Simulation summary

At the HSE06 level, Cu3In9Se14 in P1 shows a theoretical least direct gap of 1.57 eV and a theoretical band gap with spin-orbit coupling of 1.51 eV.
At the HSE06 level, In$_{3}$Ga$_{4}$Sb$_{3}$Te$_{6}$ in #22 shows a theoretical least direct gap of 0.86 eV, a density of 5.41 g/cm³ and an energy above competing phases of 37 meV/atom.
Experimentally, BeP2 (phase not stated) has a density of 2.49 g/cm³. At the HSE06 level, beryllium diphosphide in #122 shows a theoretical least direct gap of 1.82 eV and a density of 2.29 g/cm³.
According to HSE06, MgS in F-43m has a theoretical least direct gap of 4.55 eV.
At the r2SCANh level, ZrWO$_{5}$ in #2 shows a theoretical least direct gap of 4.22 eV, a theoretical band gap with spin-orbit coupling of 3.99 eV, a density of 6.90 g/cm³ and an energy above competing phases of 39 meV/atom.
At the HSE06 level, TiSeO$_{4}$ in #33 shows a theoretical least direct gap of 3.90 eV.
In the lab, CsVO3 (Pbcm) shows an optical gap of 3.37 eV (powder, indirect transition, Tauc plot). At the HSE06 level, cesium metavanadate in #57 shows a theoretical least direct gap of 4.74 eV and a theoretical band gap with spin-orbit coupling of 4.71 eV.
At the HSE06 level, Ag$_{2}$Cr$_{3}$Hf$_{4}$Si$_{3}$O$_{24}$ in #155 shows a theoretical least direct gap of 2.84 eV.
At the HSE06 level, Ba3Sc2IrO9 in Immm shows a theoretical least direct gap of 1.66 eV.
Experimentally, PbZrO3 (Pbam) has a density of 8.3 g/cm³. According to HSE06, lead zirconate in #14 has a theoretical least direct gap of 4.20 eV, a density of 7.03 g/cm³ and an energy above competing phases of 61 meV/atom.
At the HSE06 level, ZrSn$_{2}$O$_{6}$ in #58 shows a theoretical least direct gap of 3.61 eV and a theoretical band gap with spin-orbit coupling of 3.61 eV.
At the HSE06 level, AgPtRhO$_{4}$ in #74 shows a theoretical least direct gap of 2.38 eV.
In the lab, GaSeCl (phase not stated) shows a density of 3.54 g/cm³. According to HSE06+D3, GaSeCl in #164 has a theoretical least direct gap of 3.27 eV and a density of 3.99 g/cm³.
According to r2SCAN+rVV10, CsAl(CN$_{2}$)$_{2}$ in #62 has a theoretical least direct gap of 4.17 eV.
Measurements on Zn0.8Mg0.2O (alloy, Fm-3m) find a smallest direct gap of 4.73 eV (film, abstract says band gap). At the HSE06 level, MgZn$_{4}$O$_{5}$ in #87 shows a theoretical least direct gap of 4.31 eV.
At the HSE06 level, LiVRuSi in #129 shows a theoretical least direct gap of 0.36 eV.
At the r2SCAN+U level, WReO$_{4}$ in #18 shows a theoretical least direct gap of 0.41 eV.
At the HSE06 level, BaMn2As2 in I4/mmm shows a theoretical least direct gap of 1.34 eV.
According to r2SCAN, AlSnAsO6 in P312 has a theoretical least direct gap of 2.46 eV.
According to HSE06, HfB$_{2}$O$_{5}$ in #125 has a theoretical least direct gap of 6.86 eV.
According to HSE06, α-lithium aluminate in #166 has a theoretical least direct gap of 8.56 eV.
In the lab, Bi2MgO6 (P42/mnm) shows an optical gap of 1.61 eV (diffuse reflectance). In the lab, Bi2MgO6 (trirutile, P42/mnm) shows a band gap of 1.66 eV (powder, UV-Vis diffuse reflectance). At the HSE06 level, magnesium bismuthate in #60 shows a theoretical least direct gap of 1.21 eV and a theoretical band gap with spin-orbit coupling of 1.25 eV.
At the HSE06 level, LiAgTe in #216 shows a theoretical least direct gap of 1.65 eV.
According to HSE06, ZnB12C2 in Imma has a theoretical least direct gap of 1.80 eV.
Measurements on CdZnSe2 (alloy, F-43m) find a band gap of 2.1 eV (experimental value quoted from Adachi's 2009 compilation). At the HSE06 level, CdZnSe$_{2}$ in #115 shows a theoretical least direct gap of 1.79 eV and a theoretical band gap with spin-orbit coupling of 1.66 eV.
According to HSE06, CuTa$_{3}$O$_{8}$ in #72 has a theoretical least direct gap of 2.60 eV.
Measurements on La2Sn2O7 (Fd-3m) find an optical gap of 3.93 eV (cubic, hydrothermal powder, 13 nm crystallites, from absorption edge, UV-vis diffuse reflectance). At the HSE06 level, lanthanum stannate in #227 shows a theoretical least direct gap of 4.40 eV.
Experiment gives PbTi3O7 (P21/m) a density of 5790 kg/m³ (monoclinic). At the HSE06 level, PbTi$_{3}$O$_{7}$ in #11 shows a theoretical least direct gap of 3.79 eV, a theoretical band gap with spin-orbit coupling of 3.42 eV, a density of 5.77 g/cm³ and an energy above competing phases of -3 meV/atom.
According to HSE06, AgSi$_{2}$P$_{3}$ in #9 has a theoretical least direct gap of 0.87 eV.
At the r2SCAN+U level, Cs2NpO4 in I4/mmm shows a theoretical least direct gap of 2.08 eV.
At the HSE06 level, MnGeP2 in I-42d shows a theoretical least direct gap of 2.35 eV.
At the HSE06 level, Be$_{2}$AsN$_{3}$ in #44 shows a theoretical least direct gap of 3.95 eV, a theoretical band gap with spin-orbit coupling of 3.95 eV, a density of 4.40 g/cm³ and an energy above competing phases of 37 meV/atom.